Calculated properties

At the DFT (PBEsol) level, neutral V_Ge in magnesium germanium nitride (space group P3m1, no. 156) (36-atom supercell, +2% in-plane biaxial strain, (0001)-oriented in the ordered crystal's frame) shows a net μ_spin per cell of 3.999 μ_B and a highest spin magnetic moment among all atomic sites of 0.920 μ_B.

According to RPBE, the (110) surface of IrCoAl2 (space group Fm-3m) (8.3 Å film) (remark: doubtful: it includes the strain energy of another functional's geometry) has a surface energy per unit area of 1.96 J/m².

According to GLLB-SC, rock-salt LiCl (space group Fm-3m) has a calculated bandgap energy of 10.37 eV. In experiments on it, the band gap is 9.5 eV (NaCl structure, approximate value).

According to DFT-LDA, neutral V_O (4-fold site) in Sr₂HfSnO₆ (space group C2/m, no. 12) (30 atoms/cell) has a calculated largest gap near EF of 2.576 eV and a calculated gap between the highest occupied and lowest unoccupied levels of 2.576 eV.

At the TPSS level, a 2D sheet of graphite (carbon) (space group P6₃/mmc, no. 194) (1 monolayer) shows a calculated bandgap energy of 0.00 eV. When C (P63/mmc) is measured, the band gap is 0.0 eV (film, 1 layer, electrical transport in field-effect transistors).

According to DFT (PBEsol), SnGe5Si2 (space group P3m1) has a mean density of states in a window of roughly ±0.4 eV centred on EF of 0.104 states/eV per atom.

At the DFT (PBE) level, a (10-10)-oriented surface of CaGa₂ (space group P6₃/mmc, no. 194) (film thickness 15.7 Å) shows an average nearest-neighbor distance ⟨dNN⟩ of 2.832 Å, a height difference between the highest and lowest nuclei in the film of 14.65 Å and a shortest interatomic distance d_min of 2.663 Å.

According to PBE0, NaCl-type gallium nitride has a calculated bandgap energy of 2.33 eV. Measurements on GaN (hexagonal) find a band gap of 3.4 eV (298 K, direct, approximate).

According to PBE+D2, a (0001)-oriented surface of α-cobalt (space group P6₃/mmc, no. 194) (film thickness 17.8 Å) has a mean density of states in a window of roughly ±0.2 eV centred on EF of 0.834 states/eV per atom, an electron spin polarization in an energy window around EF of -64.34 % and a highest spin magnetic moment among all atomic sites of 1.765 μ_B.

At the DFT-LDA level, neutral V_F in Mg₃FCl₅ (space group P3m1, no. 156) (36-atom supercell, elemental reference states) (remark: doubtful: it includes the strain energy of another functional's geometry) shows a formation enthalpy of 6.85 eV.

According to DFT (PBEsol), the (11-20) surface of GeSnC2 (space group R3m) (5.1 Å film) has a vacuum work function of 4.39 eV.

At the DFT (PBEsol) level, a (0001)-oriented surface of rh-indium oxide (film thickness 9.8 Å) shows an ionization potential (IP) of 6.48 eV. In experiments on In2O3 (Ia-3), the ionisation energy is 8.15 eV.